Simulation summary

We ran r²SCAN on Mo substituting for Zn in ZnN6 (C2) (12.5% Mo) (remark: doubtful: a label or description may not fit the structure that was computed) and found that its avg. dopant–NN distance (4 neighbors) is 2.029 Å.
We ran HSE06 on a neutral Ga monovacancy (V_Ga) (10-fold site) in BaIr2PdGa4 (R-3m, No. 166) (supercell of 32 atoms) and found that its D(E) averaged from about 0.4 eV below to about 0.4 eV above E_F is 0.315 states/eV per atom.
As measured, bulk SnCl2 (Pnma) has a band gap of 3.9 eV (300 K, diffuse reflectance). We ran optB86b-vdW on a 2D slab of SnCl2 (C2/m, No. 12) (layer count 2) and found that its calculated band gap is 2.52 eV.
When Hg3SSe2 (Cc, No. 9) is calculated with Stillinger-Weber (force field), the frequency of the lowest Γ-point optical mode (negative values denote imaginary frequencies) is 48.09 cm^-1.